First-principles data

vdW-DF3-opt2 run on pilsenite (Bi4Te3) finished: crystal density = 8.36 g/cc, energy relative to competing phases = -10 meV/atom, density of states at the Fermi level = 0.02 per eV per atom [experiment: density 8.45 g/cm³ (pilsenite)]
DFT-r2SCAN run on orthorhombic FeTe2 finished: volume = 21.2 Å³ per atom [experiment: volume 21.44 Å³/atom (diffraction)]
DFT-r2SCAN run on trigonal Cu2Al3 (space group P-3m1) finished: ρ(300 K) for 8 nm × 8 nm wire (r2SCAN, SOC-corrected where applicable) = 24.0 μΩ cm, Drude momentum relaxation time of electrons at 300 K in r2SCAN, with any spin-orbit coupling correction included = 19.3 fs, Ziman resistivity ρe-ph at T = 77 K (r²SCAN plus SOC correction, if any) = 0.79 μΩ cm, bare plasma frequency from the r2SCAN functional, after any correction for spin-orbit effects = 6.20 eV, temperature coefficient of the phonon-limited resistivity at 300 K = 0.388 % per K, ratio of worst-direction to best-direction resistivity in r2SCAN, after any SOC correction = 1.23
r²SCAN+rVV10 run on monoclinic SrGa2As2 (space group P2/m) finished: G-modulus = 42 GPa, modulus of elasticity in tension = 101 GPa